Computed values

AgF₂ (silver(II) fluoride) (Cmce), +1% biaxial strain in the (010) plane / rVV10 / mean atomic volume 14.6 Å³ per atom [experiment: unstrained AgF2 (Pbca): volume = 13.59 Å³/atom (diffraction)]
NbMo (Imm2) / DFT-LDA / mean atomic volume 16.1 Å³ per atom
Rh₃Cu₂Ag₂ (Amm2) / r2SCAN meta-GGA / mean atomic volume 14.2 Å³ per atom
CoNiAlSi₂ (P2/c) / SevenNet-0 (machine-learned potential) / mean atomic volume 12.7 Å³ per atom
VCu₈ (I4/mmm), +1.5% uniaxial strain along [001] / DFT (PBEsol) (remark: not the ground state) / mean atomic volume 11.7 Å³ per atom
Mg₂VO₃ (Immm) / r2SCAN meta-GGA / mean atomic volume 9.5 Å³ per atom
AuSi₄Sb₂ (C2/m) / DFT (PBEsol) / mean atomic volume 21.1 Å³ per atom
TiO₂ (titanium dioxide) (P6₃/mmc) / MACE-MPA-0 (machine-learned potential) / mean atomic volume 24.9 Å³ per atom [experiment: TiO2 (P42/mnm): volume = 10.40 Å³/atom (diffraction)]
LiTiPb₂O₆ (R3) / r2SCAN meta-GGA / mean atomic volume 12.6 Å³ per atom
CdHg₃MgTe₅ (R3m), at 3 GPa / HSE06 hybrid DFT / mean atomic volume 32.8 Å³ per atom
RbCl₂ (I4/mmm), +1.5% biaxial strain in the (110) plane / AM05 / mean atomic volume 36.6 Å³ per atom
ordered Bi₂Se₁.₅Te₁.₅ (R3m), +1.6% uniaxial strain along [11-20] / rev-vdW-DF2 / mean atomic volume 31.9 Å³ per atom
Fe₃Pt₁₂Al (P4/mmm) / DFT (PBEsol) (remark: not the ground state) / mean atomic volume 14.4 Å³ per atom
Ag₂UO₄ (Cmmm) / r2SCAN meta-GGA / mean atomic volume 16.6 Å³ per atom
Ni₂BiSbO₈ (Imm2) / DFT (PBEsol) / mean atomic volume 11.0 Å³ per atom
C₁₀H₈BrN₃O₂ (P2₁/m) / MACE-MPA-0+D3(BJ) (machine-learned potential) / mean atomic volume 11.6 Å³ per atom [experiment: volume = 11.20 Å³/atom (250 K, diffraction)]